Formula, Space group, Case, Functional, Remark, Result, lab value
monoclinic Li2In2GeS6, Cc, -, vdW-DF3-opt2, -, a-axis length 12.207 Å; b-axis lattice constant 7.064 Å; cell parameter along the c axis 12.180 Å; β 110.46 deg, "a = 12.165, b = 7.084, c = 12.131 Å (single crystal, 296 K, single-crystal diffraction, on the paper's own axes)"
β-pyrochlore RbOs2O6, -, -, r2SCAN+rVV10, -, cohesive energy 5.26 eV per atom, -
rhombohedral YFe3, R-3m, -, rev-vdW-DF2, -, spin magnetic moment μS on the yttrium atom 0.25 μ_B; spin magnetic moment μS on the iron atom 2.10 μ_B, "ordered moment 1.77 μB (polycrystal, for Fe, 2 K, mean over Fe sites)"
ilmenite FeTiO3, R-3, -, PBE+U, -, bulk modulus B 162 GPa, "bulk modulus 181 GPa (powder, synchrotron X-ray diffraction in a multi-anvil press)"
monoclinic P2Se5, P21/c, -, LDA, -, a-axis length 6.780 Å; b-axis lattice constant 19.445 Å; cell parameter along the c axis 5.376 Å; β 112.82 deg, -
cubic perovskite KZnF3, -, -, rev-vdW-DF2, -, mean atomic volume 13.6 A^3/atom, volume 13.29 Å³/atom (diffraction)
cubic Eu, Im-3m, -, vdW-DF2, in its own antiferromagnetic order, magnetic moment 0.00 μB per atom, -
D022 VPt3, -, -, r2SCAN+rVV10, in its own antiferromagnetic order, magnetic moment 0.00 μB per atom, "saturation moment per atom 0.025 μB (4.2 K, high-field magnetization to 150 kOe)"
orthorhombic PbCuAsS3, Pmn21, -, rVV10, -, ΔEf -0.34 eV per atom, -
Heusler Ni2TiGa, -, -, r²SCAN, -, a-axis length 5.831 Å, a = 5.88 Å (diffraction)
L21 Ni2MnIn, -, -, PBEsol, -, a-axis length 5.957 Å, a = 6.07 Å (Cu2MnAl type)
Ti2GaN MAX phase, -, -, B3LYP, -, elastic constant C33 290 GPa; elastic constant C44 115 GPa; elastic constant C66 122 GPa, -
wurtz-kesterite Li2ZnSnSe4, -, -, BEEF-vdW, -, mean atomic volume 25.9 A^3/atom, "volume 24.45 Å³/atom (296 K, diffraction)"
η-AuSn4, Ccce, -, RPBE, -, mean atomic volume 27.2 A^3/atom, AuSn4 (Aea2): volume 24.84 Å³/atom (diffraction)
CaCu5-type LaNi5, P6/mmm, -, LDA, -, spin magnetic moment μS on the nickel atom 0.08 μ_B, -
iridarsenite (IrAs2), -, structure from r2SCAN relaxation, "r2SCAN with independent particles and HSE06's gap, where absorption reaches 1 per μm", "by direct transitions alone, 0.35 eV above the indirect gap", calculated optical band gap 1.66 eV, "optical gap 1.0 eV (300 K, direct, approximate)"